Task: estimate the GGA-PBEsol result for Mg3ZnS4 in C2/m (remark: doubtful).
Answer: mh* (harmonic average over directions) 0.695 m_0

Task: estimate the DFT-LDA result for TaVF in Cm ((001) biaxial strain, ε = +3%).
Answer: density of states within about 0.2 eV of the Fermi energy 0.655 states/eV per atom, average electron speed at the Fermi level 3.269 10⁵ m/s, ΔE vs. the undeformed cell 17.53 meV/atom and mean biaxial stress (tension positive) 7.121 GPa

Task: estimate the GGA-PBE result for cubic CaTiO3 in Pm-3m.
Answer: electron effective mass 0.55 m_0

Q: What does DFT-LDA give for Ta2Nb2C3Si in R3m?
A: The cell length a is 3.105 Å, the unit cell dimension c is 35.38 Å, the crystallographic density Dx is 10.32 g/cm³ and the nearest-neighbor distance averaged over all atoms is 2.244 Å.

Q: What does HSE06@PBE give for Cd3HgSe4 in P-43m?
A: The computed minimum direct band gap is 0.970 eV.

Task: estimate the HSE06@PBE result for Al5InAs6 in P31m.
Answer: computed minimum direct band gap 2.246 eV

Task: estimate the DFT-LDA result for LuZn3PAs2 in P-6m2 (-0.5% uniaxial strain along [0001]).
Answer: average strain perpendicular to the loading direction 0.052 %

Q: What does PET-OMAD-S (machine-learned potential) give for Pt4GeSi3 in Pm ((001) biaxial strain, ε = -1%)?
A: The ΔE vs. the undeformed cell is 2.447 meV/atom and the mean biaxial stress (tension positive) is -2.617 GPa.

Q: What does GGA-PBEsol give for ScGa2AlN4 in P-42m?
A: The electron effective mass is 0.27 m_0.

Task: estimate the GGA-PBEsol result for a 2D slab of GaTe (biaxial strain ε∥ = +1.5%) (remark: without LO-TO splitting).
Answer: highest Γ-point phonon frequency 284 cm^-1

Task: estimate the B3LYP result for SC16 GaAs in Pa-3 (remark: doubtful: the run may have ended in a false, metastable or unconverged electronic or spin state).
Answer: computed E_gap 0.58 eV
In experiments on GaAs (zincblende, F-43m), the band gap is 1.42 eV (298 K).

Q: What does GFN1-xTB (tight binding) give for Ga5P2As3 in I-4m2 (+0.5% [100] uniaxial strain)?
A: The ΔE vs. the undeformed cell is 0.154 meV/atom and the axial stress under uniaxial loading (tensile positive) is 0.433 GPa.

Task: estimate the GGA-PBEsol result for Ir2NiCuAl4 in Cmmm (+1.2% [010] uniaxial strain).
Answer: computed E_gap 0.00 eV

Task: estimate the GGA-PBEsol result for Se in Pm-3m ((001) biaxial strain, ε = +2.4%).
Answer: density of states within about 0.2 eV of the Fermi energy 0.506 states/eV per atom and mean biaxial stress (tension positive) 3.729 GPa

Q: What does GGA-PBEsol give for HfGeSi2O8 in P3m1?
A: The electron effective mass is 0.64 m_0.

Q: What does r2SCAN meta-GGA give for TiCoCu in Imma?
A: The density of states within about 0.2 eV of the Fermi energy is 0.875 states/eV per atom.

Q: What does GGA-PBEsol give for CdMg2Sn in F-43m?
A: The average electron speed at the Fermi level is 9.226 10⁵ m/s.

Task: estimate the r²SCAN+D3(BJ) result for CuBiSCl2 in Cmcm.
Answer: cell volume per atom 21.3 Å³/atom
Measurements on CuBiSCl2 (Cmcm) find a volume of 21.81 Å³/atom (diffraction).

Task: estimate the r2SCAN meta-GGA result for Ti3SiO8 in C2 (remark: doubtful: it includes the strain energy of another functional's geometry).
Answer: formation energy per atom -3.14 eV per atom

Task: estimate the GGA-PBE result for GeSc2Te4 in I-4m2.
Answer: cell volume per atom 29.4 Å³/atom

Q: What does GGA-PBEsol give for MnCoPt2 in Pmmm (-2.4% uniaxial strain along [100])?
A: The cell length a is 2.636 Å, the b lattice parameter is 3.705 Å, the unit cell dimension c is 5.388 Å, the crystallographic density Dx is 15.91 g/cm³, the nearest-neighbor distance averaged over all atoms is 2.633 Å and the shortest bond length from Co to its first coordination sphere is 2.632 Å.

Task: estimate the revTPSS result for B2 NiGa.
Answer: bulk modulus 183 GPa

Task: estimate the GGA-PBE result for Li3Co4O4F3 in I4/mmm ((001) biaxial strain, ε = +2%).
Answer: strain perpendicular to the (001) plane -1.779 %

Task: estimate the SevenNet-0 (machine-learned potential) result for HfTiSiGeO8 in Imm2.
Answer: cell volume per atom 10.3 Å³/atom

Task: estimate the GGA-PBEsol result for ferroelectric LiNbO3 in R3c (remark: without LO-TO splitting).
Answer: highest Γ-point phonon frequency 877 cm^-1
Measurements on LiNbO3 (R-3) find a highest zone-centre phonon of 738 cm⁻¹ (powder, Raman scattering).

Q: What does MACE-MPA-0 (machine-learned potential) give for Sr3ZrTi2O9 in P4/mmm ((001) biaxial strain, ε = +1.6%)?
A: The ΔE vs. the undeformed cell is 6.957 meV/atom and the mean biaxial stress (tension positive) is 5.126 GPa.

Q: What does GGA-PBE give for ScFe5 in P6/mmm?
A: The cell volume per atom is 13.3 Å³/atom.

Q: What does HSE06@PBE give for a 2D slab of W2S3Se (uniaxial ε = +1.5% along the shortest lattice translation) (remark: doubtful)?
A: The ionisation energy is 5.54 eV.

Task: estimate the PBE+D3(BJ) result for Janus SnSSe in P3m1 (remark: doubtful).
Answer: mean high-frequency relative permittivity 10.23 and static refractive index n(0) averaged over directions 3.199

Q: What does PBE+D3(BJ) give for VSnSe4 in P2/m (+3.6% uniaxial strain along [001])?
A: The cell length a is 5.614 Å, the b lattice parameter is 3.512 Å, the unit cell dimension c is 6.886 Å, the crystallographic density Dx is 5.947 g/cm³, the nearest-neighbor distance averaged over all atoms is 2.542 Å and the shortest bond length from V to its first coordination sphere is 2.487 Å.

Q: What does GGA-PBE give for M'-YTaO4 (Pc starting geometry) (remark: doubtful: it includes the strain energy of another functional's geometry)?
A: The formation energy per atom is -3.34 eV per atom.
In experiments on it, the formation enthalpy is -2067 kJ/mol, or -3.571 eV/atom (M' monoclinic, powder, 298 K, oxide melt solution calorimetry with literature oxide enthalpies).

Task: estimate the rev-vdW-DF2 result for TiNb in Cmmm.
Answer: density of states within about 0.4 eV of the Fermi energy 1.620 states/eV per atom